PBEsol+DMFT gives Mn substituting for Fe in FeCo3Ga2 in P-3m1 (16.7% Mn) a largest lasting moment of a d shell in the paramagnet of 3.411 μB and a largest instantaneous moment of a d shell of 3.600 μB.
DFT-LDA predicts that the full-Heusler Fe$_{2}$MnGe(110) surface (4.0 Å thin film) has a work function of 3.8 eV.
optB88-vdW predicts that a two-dimensional crystal of Ge$_{2}$SnF$_{8}$ in No. 12 (2-layer) has a theoretical band gap of 3.6 eV.
DFT-LDA predicts that a two-dimensional crystal of SrGe$_{2}$P$_{2}$ in No. 166 (2-layer) has an electron affinity of 4.1 eV.
GGA-PBEsol predicts that the tetragonal AgCsCl$_{2}$(100) surface (5.0 Å thin film) has a surface energy of 0.2 J/m².
r²SCAN+D3(BJ) gives InGa4NAs4 in R3m a formation energy of -0.3 eV per atom.
r²SCAN gives O on the N site (ON) (next to 1 Al and 5 Sc) in Al$_{2}$Sc$_{3}$YN$_{6}$ in No. 8 (8.33% O doping) a lattice constant a of 16.20 Å, a lattice constant b of 3.105 Å, a lattice constant c of 5.499 Å, a mean distance from the doped site to its 6 nearest neighbours of 2.270 Å and a change in volume per atom of -0.118 %.
DFT-LDA predicts that Sr3PtAlIn2Sn2 in Amm2 (remark: doubtful: it includes the strain energy of another functional's geometry) has an energy of mixing from Sr3PtIn3Sn2 and Sr3PtAl3Sn2 in the P-62m structure of -3.096 meV/atom.
PET-OMat-S (machine-learned potential) predicts that Sc$_{5}$Sb$_{3}$PSe in No. 8 has a bulk modulus of 71 GPa.
vdW-DF-cx predicts that a slab cut parallel to the (010) plane of Zn$_{3}$Sr$_{2}$O$_{5}$ (thickness ≈ 8 Å, indices referred to the ordered cell) has an electron affinity of 2.6 eV.
GGA-PBEsol predicts that In$_{2}$AuPd in No. 123 has a bulk modulus of 115 GPa.
BEEF-vdW predicts that Al on the Ga site (AlGa) in chalcopyrite GaCuTe$_{2}$ (sublattice concentration 1/10) has a theoretical widest gap near the Fermi level of 0.463 eV and a theoretical gap between filled and empty levels of 0.463 eV. In experiments on undoped GaCuTe2 (I-42d), the band gap is 1.2 eV.
rev-vdW-DF2 gives Sn$_{3}$ZrSe$_{8}$ in No. 10 a volume of 26 Å³ per atom.
GGA-PBEsol gives ordered GaSb$_{0.75}$As$_{0.25}$ in No. 38 an energy of mixing from GaAs and GaSb in the P42/mnm structure of 17.34 meV/atom.
r²SCAN predicts that the Ag$_{4}$LaBa$_{3}$(110) surface in No. 123 (11.1 Å thin film) has a mean distance to the nearest neighbour of 3.238 Å, a distance between the film's outermost nuclei of 9.090 Å and a shortest distance between two atoms of 3.043 Å.
GGA-PBEsol gives the (010) surface of La5NiTe2 in Pbam (18.8 Å film) a theoretical band gap of 0.0 eV.
r²SCAN gives a neutral As vacancy (site 3 of 4) in Al8P3As4Sb in Pm (64-atom cell) a net spin moment of the cell of 1 μB and a largest spin moment on one atom of 0.188 μB.
PET-MAD-S 1.6 (machine-learned potential) predicts that a neutral Ge vacancy in Pd2Ge in I4/mmm (24-atom cell, Pd-rich) (remark: doubtful: it relaxed to a cell whose proportions differ from the given one's by over 8%) has a formation energy of 0.3 eV.
r²SCAN+rVV10 predicts that Ga on the Ge site (GaGe) in Cs$_{2}$GeF$_{2}$Cl$_{4}$ in No. 139 (sublattice concentration 1/4) (remark: doubtful) has a net spin moment of the cell of 0.422 μB and a largest spin moment on one atom of 0.044 μB.
DFT-LDA predicts that the NiAs-type AlP(11$\bar{2}$0) surface (10.7 Å thin film) has a density of states within about 0.4 eV of the Fermi level of 0.212 states/eV per atom.
WC gives Sn on the As site (SnAs) in ZnCa$_{2}$NAs in No. 123 (sublattice concentration 1/6) a density of states within about 0.4 eV of the Fermi level of 0.130 states/eV per atom.
LAK predicts that a neutral As-on-Ag antisite (AsAg) in Ag$_{2}$CaLi$_{2}$As$_{2}$ in No. 166 (28-atom host supercell) has a density of states within about 0.4 eV of the Fermi level of 0.067 states/eV per atom.
r²SCAN gives the GaZn$_{2}$Sc$_{3}$(11$\bar{2}$0) surface in No. 164 (7.0 Å thin film) a theoretical band gap of 0.0 eV.
GGA-PBEsol predicts that the (001) surface of WNi8 in I4/mmm (3.5 Å film) has a surface energy of 2.8 J/m².
GGA-PBEsol gives CoMgAs in No. 62 a lattice constant a of 6.395 Å, a lattice constant b of 3.934 Å and a lattice constant c of 6.827 Å.
HSE predicts that Al on the B site (AlB) (3-fold site) in Nb$_{3}$B$_{4}$ in No. 12 (sublattice concentration 1/20) has a substitution energy of 3.5 eV.
r²SCAN gives a neutral Pd vacancy (VPd) (next to 4 Mn and 8 Pd) in Pd$_{6}$CoMn in No. 123 (pure-element reservoirs, 32-atom supercell) a formation energy of 1.5 eV.
GGA-PBEsol predicts that Zn4As5P3 in P1 has a volume of 22 Å³ per atom.
PBEsol+D3 gives a neutral Ga-on-As antisite (GaAs) (site 2 of 3) in Ga$_{2}$InAs$_{3}$ in No. 115 (pure-element reservoirs, 24-atom supercell) (remark: doubtful: it includes the strain energy of another functional's geometry) a formation energy of 1.7 eV.
WC gives Hg$_{2}$Ag$_{2}$Pd$_{3}$ in No. 15 a density of states within about 0.4 eV of the Fermi level of 0.325 states/eV per atom.
DFT-LDA predicts that MoVPt2Se8 in P2 (remark: doubtful: it includes the strain energy of another functional's geometry) has a formation energy of -0.4 eV per atom.
HISS gives Ga substituting for Si (site 1 of 2) in Ge3Si2C in P3m1 (1 in 18) a density of states within about 0.4 eV of the Fermi level of 0.049 states/eV per atom.